First-principles data

Cu2Ni7O9 (I4/mmm) by r2SCAN meta-GGA -> E_f -1.03 eV/atom
Cr3Fe2Sn3 (P63/mmc) by DFT (PBE) -> E_f 0.21 eV/atom
TaW (Pm-3m) by DFT (PBEsol) -> E_f -0.10 eV/atom
L21 Co2GeTi by r2SCAN meta-GGA -> E_f -0.50 eV/atom [measured: formation enthalpy -237 kJ/mol (give or take 0.039, at 298 K, by direct synthesis calorimetry)]
trirutile F6Fe2Li (P4_2nm) by r2SCAN+U -> E_f -2.74 eV/atom
wurtzite FLi by r2SCAN meta-GGA -> E_f -3.14 eV/atom [measured: FLi (Fm-3m): formation enthalpy -612 kJ/mol (standard enthalpy)]
Cs3Co5Fe2Se10 (I-4m2) by r2SCAN meta-GGA -> E_f -0.59 eV/atom
Mn4Os2Te2Tl (I4/mmm) by r2SCAN meta-GGA -> E_f -0.24 eV/atom
spinel AlO4V2 (Fd-3m) by r2SCAN meta-GGA -> E_f -2.83 eV/atom
Co5Si2 (C2/m) by r2SCAN meta-GGA -> E_f -0.25 eV/atom
BrCPr2 (P6_3/mmc) by r2SCAN meta-GGA -> E_f -1.08 eV/atom
OsZr (Pm-3m) by r2SCAN meta-GGA -> E_f -0.62 eV/atom
Br2Co15La2 (P-3) by DFT (PBE) -> E_f -0.25 eV/atom
AlFO (I4/mmm) by r2SCAN meta-GGA -> E_f -3.53 eV/atom
NdMn2Si2 (I4/mmm) by r2SCAN meta-GGA -> E_f -0.62 eV/atom
AlCo2Mn (Fm-3m) by r2SCAN meta-GGA -> E_f -0.36 eV/atom [measured: AlCo2Mn (alloy, Pm-3m): formation enthalpy -110.4 kJ/mol (298 K, high-temperature direct synthesis calorimetry)]